Calculated properties

Crystal, Symmetry, System, experiment, Functional, Result
ScTaO4, I-4m2, -, -, HSE06, mean atomic volume 13.1 Å³ per atom
V2LiH6, I4/mmm, -, -, r²SCAN, heat of formation -0.30 eV atom⁻¹
ZnGdPO, R-3m, -, -, r²SCAN+rVV10, highest magnetic moment on any atom 6.85 Bohr magnetons; μ_0M_s 0.00 T; energy by which FM order is favored over the best competing order -5 meV per magnetic atom
Zr2N2Se, P63/mmc, -, -, r²SCAN+rVV10, volumetric mass density 6.32 g cm⁻³; energy above the lowest-energy combination of other phases -162 meV per atom; cohesive energy 6.80 eV atom⁻¹
Be2CoTi, F-43m, nonmagnetic calculation, -, r²SCAN, mean atomic volume 10.5 Å³ per atom
(C6H8O2)(Cl2), P-1, -, -, r²SCAN+D4, calculated bandgap 2.59 eV
IrSrP, P213, -, -, r²SCAN, heat of formation -1.13 eV atom⁻¹
SnLi, R-3, "ion: Li, by: vacancy", -, the learned potential PET-MAD (on structures that it relaxed and DFT didn't), "Li vacancy migration barrier from a machine-learned potential 0.38 eV; 3D percolation barrier for lithium vacancy hopping, computed with a machine-learning force field (MLFF) 0.52 eV"
K2HgBr4 (potassium tetrabromomercurate(II)), Fd-3m, -, -, HSE06, calculated direct band gap 3.43 eV
Hf3Ca2SrN6, C2/m, -, -, r²SCAN, mean atomic volume 13.5 Å³ per atom
IrReLi2B2, Fdd2, -, -, r²SCAN, total magnetic moment per atom 0.05 Bohr magnetons per atom
Bi2BaF8, R-3m, -, -, PBE, heat of formation -2.75 eV atom⁻¹
Ga2Zn2Pt9Mn6, P4mm, -, -, r²SCAN, volumetric mass density 13.69 g cm⁻³; cohesive energy 4.85 eV atom⁻¹; N(EF) 0.147 per eV per atom
Zn2Li3SbO6, C2/m, -, -, r²SCAN, volumetric mass density 5.32 g cm⁻³; energy above the lowest-energy combination of other phases 13 meV per atom; cohesive energy 4.15 eV atom⁻¹
Cs2SrO4, I-42d, gap: G0W0, -, the Bethe-Salpeter equation (on r²SCAN's bands), BSE binding energy of the lowest singlet exciton 2.017 eV; energy of the first bright exciton relative to the lowest singlet exciton 0.000 meV; total oscillator strength of the first bright excitonic transition 0.17 per nm³; polarization-maximized oscillator strength of the lowest bright excitonic transition 0.3 per nm³; singlet–triplet energy gap ΔEST 939.4 meV
Ca2PtRhO6, P21/m, -, -, r²SCAN, volumetric mass density 6.99 g cm⁻³; energy above the lowest-energy combination of other phases 5 meV per atom; cohesive energy 5.08 eV atom⁻¹; N(EF) 0.30 per eV per atom
GaZnSr, P-6m2, -, -, r²SCAN, calculated bandgap 0.00 eV
claudetite (As2O3), P21/c, -, -, r²SCAN+rVV10, total magnetic moment per atom 0.00 Bohr magnetons per atom
Zn2LiCsBr6, I4/mcm, -, -, a fit to the RPA's screening (on r²SCAN's bands), inverse screening length 1.15 Å⁻¹
FeLiSi2O6, P21, -, -, r²SCAN+U, volumetric mass density 1.32 g cm⁻³; energy above the lowest-energy combination of other phases 140 meV per atom
FeO (ferrous oxide), I4/mmm, -, "FeO (cubic, Fm-3m): density = 5700 kg/m³ (298 K)", r²SCAN+U, volumetric mass density 5.75 g cm⁻³
Cs2PtPo2, Immm, -, -, r²SCAN+rVV10, total magnetic moment per atom 0.00 Bohr magnetons per atom
VNiCsF6, Imma, -, -, r²SCAN+U, calculated bandgap 1.68 eV
InAu2Ca2, P4/mbm, -, -, r²SCAN, B0 57 GPa
Co2BaRaO6, Pmc21, -, -, r²SCAN, volumetric mass density 6.11 g cm⁻³; energy above the lowest-energy combination of other phases 126 meV per atom; cohesive energy 4.89 eV atom⁻¹
K2S, Fm-3m, -, -, HSE06, calculated bandgap 3.31 eV
RbFeCl4, Cmcm, -, "RbFeCl4 (Pnma): volume = 31.08 Å³/atom (293 K, diffraction)", r²SCAN+U, mean atomic volume 28.0 Å³ per atom
Nb3Cr4Fe3O20, Cmmm, -, -, r²SCAN+U, volumetric mass density 5.12 g cm⁻³; energy above the lowest-energy combination of other phases 65 meV per atom; N(EF) 0.19 per eV per atom
W5Na4O16, I4/mmm, -, -, r²SCAN, heat of formation -2.29 eV atom⁻¹
MnHgK2Cl6, I4/m, -, -, r²SCAN+U, heat of formation -1.62 eV atom⁻¹
double perovskite cesium sodium yttrium fluoride, -, -, -, HSE06, calculated bandgap 9.30 eV
Mn2YLaO6, R3, -, -, r²SCAN, highest magnetic moment on any atom 3.53 Bohr magnetons; μ_0M_s 0.80 T; magnitude of the spin polarization at the Fermi level 100 %; energy by which FM order is favored over the best competing order 26 meV per magnetic atom